First-principles data

## SrV₂O₅ (Pmmn, no. 59)
HISS results
electron band mass: 1.32 m_e

## CoNiAg₆ (Cmmm, no. 65)
PBEsol results
E_form: 0.25 eV per atom

## Cu3Co4Ni5 (Pmm2)
SevenNet-0 (machine-learned potential) results
V/N: 11.2 A^3/atom

## FeB-type zirconium monosilicide
PBEsol results
mass density: 5.731 g/cm^3
average nearest-neighbor distance: 2.588 Å
a-axis length: 6.942 Å
b-axis lattice constant: 3.775 Å
unit-cell parameter c: 5.276 Å
Zr-site bond length averaged over the 7 nearest neighbours: 2.768 Å
experiment: density = 5.56 g/cm³ (B27 orthorhombic), a = 6.968, b = 3.778, c = 5.291 Å (diffraction, on the paper's own axes)

## Sn5S2Se2Te (R3m)
HSE06 results
calculated band gap: 0.35 eV

## Cr₃Te₂Se₂ (C2/m, no. 12)
HSE06 results
remark: doubtful
calculated band gap: 0.45 eV

## Pd₂AuTl (P4₂/mmc, no. 131), at p = 2 GPa
r2SCAN results
a-axis length: 6.716 Å
unit-cell parameter c: 6.102 Å
mass density: 14.82 g/cm^3
average nearest-neighbor distance: 2.817 Å
distance from gold to the closest atom in its first coordination shell: 2.811 Å
longest Au–neighbour distance in the first coordination sphere: 3.358 Å

## Ga₂Al₄As₅P (P3m1, no. 156)
WC results
E_form: -0.42 eV per atom